LaGaO2S [P4mm] was studied in DD-r2SCANH, where its computed band gap equals 3.37 eV.

Within N12, aluminium nitride [Fm3̄m, #225] (ε_biax = -1.5% in the (111) plane, all other strains zero) is found to have a computed band gap of 5.00 eV. Experimentally, unstrained AlN (hexagonal) has a band gap of 6.2 eV (300 K, direct).

Within evGW@r2SCAN, KRbMg₂Ag₂Te₄ [C222, #21] is found to have a computed band gap of 2.89 eV.

Within HSE06, Ga₇P₃As₃Sb [R3m, #160] (+2.4% uniaxial deformation along [0001], cell otherwise fixed) is found to have a computed band gap of 0.34 eV.

AgInSiSe₄ [I4̄, #82] was studied in HSE06, where its computed band gap equals 2.25 eV.

InAl2GaAs2Sb2 [Pm] (+1.5% biaxial strain in the (010) plane) was studied in HISS+SOC, where its computed band gap equals 0.82 eV.

Within HSE06, WAlS₄ [Cmmm, #65] (shear strain of +3.6% between the [100] and [001] directions) is found to have a computed band gap of 0.00 eV.

PbHg₂TeSSe [P2₁, #4] (in the unit cell of CdHg₂TeSSe) was studied in HSE12, where its computed band gap equals 1.72 eV.

tungsten dioxydichloride [Cmcm, #63] was studied in HSEsol, where its computed band gap equals 3.48 eV. In the lab, WO2Cl2 (Cc) shows a band gap of 2.8 eV (UV-vis diffuse reflectance).

Within HISS, HfGe [Pnma, #62] is found to have a computed band gap of 0.00 eV. Measurements on it find a band gap of 0 eV (metallic, no gap).

Within PBEsol, CrCo5 [P-62m] (on the lattice of CrIr5) (remark: doubtful) is found to have a computed band gap of 0.00 eV.

Within HSE06, BaSrZr2O6 [Imm2] (on the lattice of BaSrPb2O6) is found to have a computed band gap of 4.85 eV.